Simulation summary

According to HSE12s, cubic Sr2RuGaO6 [Fm-3m] (remark: not the ground state) has a hole eff. mass (directional harmonic avg.) of 1.849 m0 and a maximum local spin moment of 1.882 Bohr magnetons.
At the r2SCAN level, cubic ZrNbV4 [F-43m] (+1% strain along [111], no Poisson relaxation) shows a mean nearest-neighbour (NN) spacing of 2.701 angstrom, a distance from vanadium to the closest atom in its first coordination shell of 2.548 angstrom and a d_max from V to its first coordination shell of 2.577 angstrom.
At the MACE-MPA-0 (machine-learned potential) level, tetragonal Cr4Zn [I4/m] (remark: without LO-TO splitting) shows a highest optical phonon frequency at Γ of 198 cm-1.
According to r2SCAN, tetragonal Hf4GeSi [I422] has a ρλ along the c-axis of 11.85 10⁻¹⁶ Ω m².
According to r2SCAN, spinel CdGa2O4 [Fd-3m] has a mass per unit volume of 6.566 g/cc, a mean nearest-neighbour (NN) spacing of 2.028 angstrom, a cell parameter a of 8.614 angstrom and a mean distance between the gallium site and the 6 closest atoms of 2.010 angstrom. When it is measured, the density is 6.62 g/cm³ (spinel, X-ray density) and a = 8.605 Å (spinel).
At the LAK level, rhombohedral RbYSTe [R3m] shows a volume of 32.9 A^3/atom.
At the MACE-MPA-0 (machine-learned potential) level, rhombohedral AuRhS2 [R-3m] shows a compression modulus of 80 GPa.
According to HSE06, orthorhombic BeZn3SeTe3 [Pmm2] has a formation energy of -0.62 eV atom⁻¹.
According to PET-OMat-S (machine-learned potential), zinc-blende HgSe [F-43m] (+1% biaxial strain in the (110) plane) (remark: without LO-TO splitting) has a highest optical phonon frequency at Γ of 111 cm-1. Experiment gives unstrained HgSe (F-43m) a highest zone-centre phonon of 133 cm⁻¹ (90 K, Raman scattering).
At the PET-OMat-S (machine-learned potential) level, orthorhombic Li2SiSSe2 [Imm2] (at the lattice parameters of Li2GeSSe2) (remark: without LO-TO splitting) shows a highest optical phonon frequency at Γ of 464 cm-1.
At the r2SCAN level, trigonal Sr2GeN2F2 [P-3m1] shows a volume of 18.8 A^3/atom.
At the PET-OMAD-S (machine-learned potential) level, rhombohedral Ta3C2 [R-3c] shows a VRH shear modulus G of 157.3 GPa, a Hill Young's modulus EH of 395.5 GPa, an elastic stiffness c11 of 469.6 GPa, an elastic stiffness c12 of 155.2 GPa, an elastic stiffness c13 of 183.2 GPa and an elastic stiffness c33 of 461.7 GPa.